Computed values

titanium molybdenum sulfide (TiMoS$_4$) (space group P$\bar{6}$m2) ((0001) plane strained biaxially by +1%) was studied in GFN1-xTB (tight binding) (remark: doubtful: it relaxed to a cell whose proportions differ from the given one's by over 8%), where its volume equals 17.9 Å³/atom.
CoNi3 (space group P-6m2) (+1% biaxial strain in the (0001) plane) was studied in DFT-PBEsol, where its net moment equals 0.88 μB/atom. When unstrained CoNi3 (Fm-3m) is measured, the saturation moment per atom is 0.9 μB (extrapolated to 0 K and infinite field, magnetic induction).
InGaSTe (space group Ima2) (at 1.5 GPa) was studied in DFT-PBEsol, where its computed band gap equals 0.00 eV.
Within r²SCAN+rVV10, Tl$_2$SnF$_2$Cl$_4$ (space group C2/m) ((001) plane strained biaxially by -1%) is found to have a hole mass (harmonic mean over directions) of 0.760 m_e, an energy relative to the unstrained cell of 0.564 meV/atom and a mean in-plane stress, positive in tension of -0.250 GPa.
Within B3PW91, Ca4TeSF4 (space group Cmmm) (+2.4% uniaxial strain along [010], other dimensions held) is found to have an onset of strong absorption (10 per μm) of 4.371 eV, a reflectance at 589 nm of 11.77 %, a refractive index at 589 nm of 2.044, an extinction coefficient at 589 nm of 0.000, a refractive index at 193 nm of 2.774 and an extinction coefficient at 193 nm of 1.626.
n-butane (C$_4$H$_{10}$) (at 3 GPa) was studied in HSE06+D3, where its lattice constant a equals 5.318 Å, its lattice constant b equals 4.825 Å, its lattice constant c equals 7.123 Å, its density equals 1.089 g/cm³, its mean distance to the nearest neighbour equals 1.090 Å and its shortest distance from H to its first shell of neighbours equals 1.088 Å. In experiments on C4H10 (P21/c), a = 5.708, b = 5.174, c = 7.87 Å (65 K, neutron powder diffraction, on the paper's own axes).
Within vdW-DF3-opt2, LaPdGeN (space group P4/nmm) is found to have a volume of 17.4 Å³/atom.
Within DFT-r2SCAN, Ga$_6$AlBN$_4$As$_4$ (space group P1) ((001) plane strained biaxially by -1.5%) is found to have an energy relative to the unstrained cell of 5.228 meV/atom and a mean in-plane stress, positive in tension of -3.615 GPa.
Within AM05+U, half-Heusler YNiSb is found to have a shear modulus (Hill average) of 59.70 GPa, a Young's modulus (Hill average) of 149.4 GPa, an elastic constant C11 of 208.9 GPa, an elastic constant C12 of 45.65 GPa, an elastic constant C44 of 48.32 GPa and a Poisson's ratio (Hill average) of 0.251.
NaHSe (space group C2/m) was studied in r²SCAN+D3(BJ), where its hole mass (harmonic mean over directions) equals 1.152 m_e, its median energy of the optical transitions equals 7.290 eV and its energy relative to the P4/nmm structure equals 42.55 meV/atom.
niobium manganese telluride (NbMn$_2$Te$_6$) (space group C2/m) ((010) plane strained biaxially by -0.8%) was studied in rVV10, where its lattice constant a equals 14.93 Å, its lattice constant b equals 3.785 Å, its lattice constant c equals 8.889 Å, its density equals 6.798 g/cm³, its mean distance to the nearest neighbour equals 2.671 Å and its shortest distance from Mn to its first shell of neighbours equals 2.627 Å.
Within PET-OMAD-S (machine-learned potential), pyrochlore Lu$_2$Pt$_2$O$_7$ ((111) plane strained biaxially by -2.4%) is found to have a volume of 11.2 Å³/atom.
Within r²SCAN+rVV10, SiBi$_4$Se$_7$ (space group P$\bar{3}$m1) ((0001) plane strained biaxially by -3%) is found to have a computed band gap of 0.69 eV.
RuCu$_3$Al$_4$ intermetallic (space group P4/mmm) was studied in DFT-HSE06, where its computed band gap equals 0.00 eV.
Within optB86b-vdW, scandium titanium nitride (Sc$_2$Ti$_6$N) (space group Fm$\bar{3}$m) (uniaxial strain ∥ [001]: +3%, transverse dimensions constant) is found to have a density of states within about 0.2 eV of the Fermi level of 1.462 states/eV per atom.
Within r²SCAN-L, cesium technetium fluoride (Cs$_2$TcF$_6$) (space group P$\bar{3}$m1) (remark: doubtful: the average over energy may be far from the value at the Fermi level itself, and can even change the other way) is found to have a density of states within about 0.2 eV of the Fermi level of 1.829 states/eV per atom.